trigonal Sr2YS3 (strontium yttrium sulfide) (P-3m1) by r²SCAN => volume per atom 24.9 A^3/atom
monoclinic Zn3HgS2Se2 (C2) by PBEsol => volume per atom 22.1 A^3/atom
monoclinic Au2InAlS2Se2 (C2) by PBEsol => volume per atom 23.8 A^3/atom
cubic LiAg2Ge (lithium silver germanide) (Fm-3m) by AM05 => volume per atom 15.6 A^3/atom; vs lab value: volume 15.82 Å³/atom (diffraction)
tetragonal Ti2C (dititanium carbide) (P42/mnm) by LDA => volume per atom 12.6 A^3/atom
tetragonal Cs2CdO2 (cesium cadmium oxide) (I4/mmm) by r²SCAN => volume per atom 28.6 A^3/atom
rhombohedral InAlO3 (indium aluminum oxide) (R3m), [11-20] axis strained uniaxially by +1% by PET-OMAD-S (machine-learned potential) => volume per atom 11.0 A^3/atom
tetragonal Y-In compound Y5In (P4/mmm) by LDA => volume per atom 28.1 A^3/atom
orthorhombic Ga4AlAs2Bi3 (Imm2) by LDA => volume per atom 27.0 A^3/atom
orthorhombic In4GaPAs4 (Imm2), [010] axis strained uniaxially by -0.8% by HSE06 => volume per atom 26.6 A^3/atom
orthorhombic CdZn2Te3 (cadmium zinc telluride) (C2221) by r²SCAN => volume per atom 30.7 A^3/atom
orthorhombic Zn2SnO4 (zinc orthostannate) (Cmmm) by MACE-MPA-0 (machine-learned potential) => volume per atom 12.3 A^3/atom
hexagonal Hf2OSe (P63/mmc) by SevenNet-0 (machine-learned potential) (remark: doubtful: it relaxed to a cell whose proportions differ from the given one's by over 8%) => volume per atom 15.1 A^3/atom
trigonal Na3BrF2 (P-3m1) by PBEsol => volume per atom 16.5 A^3/atom
tetragonal Pd-Au-In compound PdAuIn2 (P4/mmm), at a pressure of 10 GPa by PBEsol => volume per atom 17.1 A^3/atom
rhombohedral ordered Cd0.2Zn0.8Te (R3m) by PBEsol => volume per atom 29.1 A^3/atom
cubic ordered Mg0.25Cd0.75O (P-43m), [110] axis strained uniaxially by -0.75% by PBEsol => volume per atom 14.9 A^3/atom
fluorite-type cobalt disilicide by vdW-DF => volume per atom 13.5 A^3/atom; vs lab value: volume 12.87 Å³/atom (diffraction)
rhombohedral Ga2S3 (gallium(III) sulfide) (R-3c) by r2SCAN+SOC => volume per atom 18.2 A^3/atom; vs lab value: Ga2S3 (Cc): volume 21.34 Å³/atom (294 K, diffraction)
tetragonal CaAgZnSi2 (calcium silver zinc silicide) (I-4m2), (001) biaxial strain, ε = -1.5% by PBEsol => volume per atom 17.6 A^3/atom
tetragonal Ca2InGaAs2 (calcium indium gallium arsenide) (P4mm), at a pressure of 3 GPa by r2SCAN+SOC => volume per atom 24.4 A^3/atom
rhombohedral Cr-Pd-Fe-Ni compound CrPdFe3Ni (R3m) by r²SCAN => volume per atom 13.1 A^3/atom
monoclinic Li2ThGeSe2S2 (P2/m) by LDA => volume per atom 21.0 A^3/atom
rhombohedral MgSe (magnesium selenide) (R3m), [1-100] axis strained uniaxially by +0.8% by r²SCAN => volume per atom 26.3 A^3/atom
hexagonal H (hydrogen) (P63/mmc), at a pressure of 1 GPa by sX-LDA => volume per atom 6.9 A^3/atom
tetragonal Ag-Au-Al compound Ag3AuAl4 (P4/mmm) by r2SCAN+SOC => volume per atom 16.4 A^3/atom
Li2Tl2STe3 (C2) by PBEsol => volume per atom 30.4 A^3/atom
TlPO4 (I-4) by SevenNet-0 (machine-learned potential) (remark: doubtful: it relaxed to a cell whose proportions differ from the given one's by over 8%) => volume per atom 19.0 A^3/atom; vs lab value: TlPO4 (Cmcm): volume 12.73 Å³/atom (diffraction)
trigonal CdHg2Te3 (cadmium mercury telluride) (P3m1) by PBEsol => volume per atom 34.4 A^3/atom
rhombohedral KSr2InBr6 (potassium strontium indium bromide) (R3) by r2SCAN+SOC => volume per atom 38.9 A^3/atom
Cs2NaScH6 (Fm-3m) by r²SCAN => volume per atom 18.2 A^3/atom
tetragonal NbTi5C3N3 (P4mm) by GFN1-xTB (tight binding) => volume per atom 9.0 A^3/atom